1. monoclinic GeHfO4 (space group P2_1/m): PBEsol average volume per atom 17.4 A^3/atom; vs expt.: GeHfO4 (I41/a): volume 10.34 Å³/atom (diffraction)
2. Ga2PAs (space group P3m1): PBEsol average volume per atom 21.3 A^3/atom
3. rhombohedral yttrium orthoaluminate (space group R-3c), +1% biaxial strain parallel to (0001): PET-MAD-S 1.6 (machine-learned potential) average volume per atom 10.3 A^3/atom; vs expt.: unstrained YAlO3 (P63/mmc): volume 12.34 Å³/atom (diffraction)
4. monoclinic Sc5InN6 (space group P2/m), +0.8% biaxial strain parallel to (001): PBE average volume per atom 11.9 A^3/atom
5. PdP2 (space group C2/c): MACE-MPA-0 (machine-learned potential) average volume per atom 17.1 A^3/atom
6. trigonal BaSr2Ti3O9 (space group P-3m1), +1% biaxial strain parallel to (11-20): PBEsol average volume per atom 12.2 A^3/atom
7. BaTiO3 (space group Amm2): PET-MAD-S 1.6 (machine-learned potential) average volume per atom 13.0 A^3/atom; vs expt.: volume 12.87 Å³/atom (diffraction)
8. Pd3Cu3Sn2 (space group R-3m), at 16 GPa: r²SCAN average volume per atom 13.8 A^3/atom
9. Pb2SSe (space group R-3m): optB88-vdW average volume per atom 28.2 A^3/atom
10. hexagonal MnRuAs (space group P-62m), +1.5% biaxial strain parallel to (0001): SevenNet-l3i5 (machine-learned potential) average volume per atom 15.1 A^3/atom; vs expt.: unstrained MnRuAs (P-62m): volume 14.76 Å³/atom (diffraction)
11. tetragonal CoAl4 (space group I4/m), uniaxial [001] strain of -0.8%: PET-OMat-S (machine-learned potential) average volume per atom 14.1 A^3/atom
12. orthorhombic LiGe3O4 (space group Cmmm), at p = 20 GPa: PBE average volume per atom 10.4 A^3/atom
13. rhombohedral Ta2WCo9 (space group R3m), uniaxial [11-20] strain of -0.75%: PET-OMat-S (machine-learned potential) average volume per atom 11.8 A^3/atom
14. Hf2NbTi5Si8 (space group Pmm2): PBEsol average volume per atom 15.3 A^3/atom
15. 4H-silicon carbide, +1.2% biaxial strain parallel to (0001): Tersoff (force field) average volume per atom 10.6 A^3/atom; vs expt.: unstrained SiC (R3m): volume 10.33 Å³/atom (diffraction)
16. Fe5Si3 (space group P63/mcm), -1% biaxial strain in the (0001) plane: PBE average volume per atom 11.2 A^3/atom; vs expt.: unstrained Fe5Si3 (P63/mcm): volume 11.58 Å³/atom (diffraction)
17. trigonal PbZn5STe5 (space group P3m1): PET-MAD-S 1.6 (machine-learned potential) average volume per atom 29.3 A^3/atom
18. trigonal Al4TeSe2S (space group P3m1): PBE+D3(BJ) average volume per atom 25.1 A^3/atom
19. tetragonal Cs3TiF7 (space group P4/mbm), +1.2% biaxial strain parallel to (001): PBE average volume per atom 22.0 A^3/atom; vs expt.: unstrained Cs3TiF7 (P4/mbm): volume 20.60 Å³/atom (diffraction)
20. orthorhombic In6P5As (space group C222), -1.6% biaxial strain parallel to (001): GFN1-xTB (tight binding) average volume per atom 26.5 A^3/atom
21. tetragonal InGaP2 (space group P-4m2): GFN1-xTB (tight binding) average volume per atom 24.1 A^3/atom
22. rocksalt scandium nitride (space group Fm-3m): PET-OMAD-S (machine-learned potential) average volume per atom 11.1 A^3/atom; vs expt.: volume 10.94 Å³/atom (diffraction)
23. monoclinic TaVP2 (space group C2), -0.5% biaxial strain parallel to (001): PBEsol average volume per atom 14.3 A^3/atom
24. orthorhombic vanadyl arsenate (space group Pmn2_1): PET-OMat-S+D3(BJ) (machine-learned potential) average volume per atom 13.2 A^3/atom; vs expt.: VAsO5 (P21/c): volume 11.92 Å³/atom (298 K, diffraction)
25. rhombohedral potassium yttrium tetrafluoride (space group R-3m): PBE average volume per atom 16.5 A^3/atom; vs expt.: KYF4 (P32): volume 15.83 Å³/atom (293 K, diffraction)
26. orthorhombic WSnS4 (space group Imma), uniaxial [010] strain of +1%: PET-OMat-S (machine-learned potential) average volume per atom 23.9 A^3/atom
27. HgZn2O3 (space group C2): PBE average volume per atom 14.2 A^3/atom
28. AlIn3As4 (space group P-43m): SevenNet-0 (machine-learned potential) average volume per atom 28.0 A^3/atom
29. monoclinic HZO (space group Pc), -1.6% biaxial strain parallel to (001): PBE average volume per atom 11.2 A^3/atom
30. trigonal HgZnSSe (space group P3m1), -2.4% biaxial strain parallel to (10-10): Stillinger-Weber (force field) average volume per atom 23.3 A^3/atom
31. orthorhombic ZrHf7Si8 (space group Pmmm), at p = 16 GPa: PBEsol average volume per atom 15.3 A^3/atom
32. rhombohedral Pb4S2SeTe (space group R3m), -3% biaxial strain parallel to (0001): MACE-MPA-0 (machine-learned potential) average volume per atom 29.1 A^3/atom